Simulation summary

Bi4As2Se3 [P-3m1], -0.75% uniaxial strain along [1-100] / r2SCANh / computed lowest direct bandgap 0.943 eV
C18H14O2Te2 [P-1] / sX-LDA / computed lowest direct bandgap 0.979 eV
Sc2As2Se3Te3 [Pm], at 4 GPa / HSEsol / computed lowest direct bandgap 0.549 eV
Pb5Hg2Se2Te5 [R3m] / hybrid DFT (HSE06) / computed lowest direct bandgap 0.639 eV
C8H10N2O6 [P1], at 3 GPa / HSE06+D3 / computed lowest direct bandgap 3.764 eV
PbRuO3 [P21/m] / hybrid DFT (HSE06) / computed lowest direct bandgap 1.362 eV / VRH shear modulus G 34.77 GPa / Hill Young's modulus E_H 89.97 GPa / ν_H 0.294 / longitudinal wave velocity of the polycrystalline aggregate 3.679 km/s / shear sound speed (polycrystalline) 1.988 km/s
Li3AgLu4Se8 [P-3m1] / DFT (PBEsol) / computed lowest direct bandgap 1.047 eV
Ga2B2P3Sb [R3m], on the lattice of Al2B2P3Sb / DFT (LDA) / computed lowest direct bandgap 0.640 eV
Cu2HgGeS4 [Pmn21], at 12 GPa / Hartree-Fock / computed lowest direct bandgap 8.608 eV; vs experimental value: Cu2HgGeS4 (high-temperature orthorhombic, Pmn21) at ambient pressure: band gap 1.6 eV
C3H9ClGe [P21/m] / HSE06+D3 / computed lowest direct bandgap 6.817 eV
Rb2InBiI6 [Fm-3m] / DFT (r2SCAN) / computed lowest direct bandgap 0.474 eV
RbMgCuTe2 [I-4m2], +2% uniaxial strain along [110] / DFT (PBEsol) / computed lowest direct bandgap 1.594 eV
alpha-CO [P213], -2.4% uniaxial strain along [001] / HSE06+D3 (remark: doubtful: the cells may differ in a second way, such as a distortion that only some of them made, so their differences needn't come from the stated change) / computed lowest direct bandgap 7.982 eV
Pb4SSe2Te [P2/m], at 1.5 GPa / B1WC / computed lowest direct bandgap 0.665 eV
Cd2Mg5S7 [R3m] / DFT (PBEsol) / computed lowest direct bandgap 2.117 eV
CaSr4O5 [C2/m] / DFT (r2SCAN) / computed lowest direct bandgap 3.934 eV
α-B [R-3m], +0.8% biaxial strain in the (11-20) plane / PBE0 / computed lowest direct bandgap 3.149 eV; vs experimental value: B (amorphous): smallest direct gap 2.08 eV (298 K, onset of direct absorption, tentative assignment, 0.37 um film, optical absorption)
CaIrO3-type Ga2O3 [Cmcm] / PBE0@PBE / computed lowest direct bandgap 3.835 eV; vs experimental value: Ga2O3 (β, C2/m): smallest direct gap 4.9 eV (ARPES)
SnClI [Pnma] / HSE06@PBE / computed lowest direct bandgap 3.122 eV
C15H10O2 [P-1], at 1 GPa / SCC-DFTB+LJ (tight binding) / computed lowest direct bandgap 2.245 eV
ilmenite-type CuVO3 [R-3], +3% uniaxial strain along [0001] / hybrid DFT (HSE06) / computed lowest direct bandgap 1.525 eV
BN [F-43m], +2% biaxial strain in the (111) plane, other dimensions held / PBE0 / computed lowest direct bandgap 10.87 eV; vs experimental value: BN (hexagonal (h-BN), P63/mmc): smallest direct gap 6.45 eV (film, doped, 300 K, photocurrent excitation spectroscopy)
KAuCl4 [P21/c], +2.4% uniaxial strain along [010], other dimensions held / GLLB-SC / computed lowest direct bandgap 2.748 eV
antiferrodistortive SrTiO3, -3% biaxial strain in the (001) plane / WC / computed lowest direct bandgap 2.227 eV; vs experimental value: unstrained SrTiO3 (perovskite, I4/mcm): band gap 3.26 eV (single crystal, 3 K, optical absorption)
Ba5MgTe5S [Cm] / hybrid DFT (HSE06) / computed lowest direct bandgap 2.572 eV
C2N2S2 [P212121] / HSE06+D3(BJ) / computed lowest direct bandgap 3.720 eV
C12F8AuN5O3 [C2] / rVV10 / computed lowest direct bandgap 1.258 eV
C20H14N2S6 [P21/c], at 3 GPa / PBEsol+D3(BJ) / computed lowest direct bandgap 0.542 eV
Lu2TaNbO8 [P2] / HSE03 / computed lowest direct bandgap 5.008 eV / median optical excitation energy 9.700 eV
BaGa2P2O7 [R32], on the lattice of BaGa2B2O7 / hybrid DFT (HSE06) (remark: doubtful: a control may not isolate what it is meant to, or may not be quite as described) / computed lowest direct bandgap 5.443 eV / orientationally averaged effective hole mass (harmonic average) 1.758 m_0
Ag4HF3 [Pm-3m] / hybrid DFT (HSE06) / computed lowest direct bandgap 2.009 eV
Sr2MoO5 [I4mm], on the lattice of Ba2MoO5 / GW (G0W0 from HSE06) / computed lowest direct bandgap 5.441 eV